Calculations on ThTeF2 (No. 59) with r²SCAN yield a bulk elastic modulus of 100 GPa. Calculations on ScPd3B (Pm-3m) with PBEsol yield a bulk elastic modulus of 172 GPa. Calculations on ZrWNbC3 (No. 156) with MACE-MPA-0 (machine-learned potential) yield a bulk elastic modulus of 334 GPa. With AM05, we obtain for BaHSeBr (P63mc) a bulk elastic modulus of 16 GPa. Calculations on Cd4MgS5 (I-4m2) with PET-MAD-S 1.6+D3(BJ) (machine-learned potential) yield a bulk elastic modulus of 62 GPa. With SevenNet-l3i5+D3(BJ) (machine-learned potential), we obtain for Bi4As2S3 (No. 164) a bulk elastic modulus of 45 GPa. Calculations on Ti6CrWFe4 (No. 139) with PET-OMat-S (machine-learned potential) yield a bulk elastic modulus of 169 GPa. With MACE-MPA-0 (machine-learned potential), we obtain for MnCo4Pd4 (No. 139) (on the lattice of MnCo4Ni4) a bulk elastic modulus of 433 GPa. With MACE-MPA-0 (machine-learned potential), we obtain for BaPd2O4 (No. 11) a bulk elastic modulus of 68 GPa. Calculations on cinnabar (mercury sulfide) with LDA yield a bulk elastic modulus of 35 GPa. Experimentally, it has a bulk modulus of 19.4 GPa (cinnabar, powder, compressibility data). With PBEsol, we obtain for BaAu2Si (P63/mmc) (on the lattice of BaNi2Si) a bulk elastic modulus of 175 GPa. With PET-OMat-S+D3(BJ) (machine-learned potential), we obtain for TlGa3Al3Sb7 (No. 160) a bulk elastic modulus of 49 GPa. Calculations on TaIr5 (C2/m) (on the lattice of TaPt5) with r²SCAN yield a bulk elastic modulus of 263 GPa. Calculations on Hf3Ga2 (No. 127) (on the lattice of Hf3Si2) with SevenNet-l3i5 (machine-learned potential) yield a bulk elastic modulus of 169 GPa. Calculations on Mg3Hg3Se4Te2 (No. 156) with PET-OMAD-S+D3(BJ) (machine-learned potential) yield a bulk elastic modulus of 47 GPa. With HSE06, we obtain for Ti4MgSiC2 (P-6m2) a bulk elastic modulus of 134 GPa.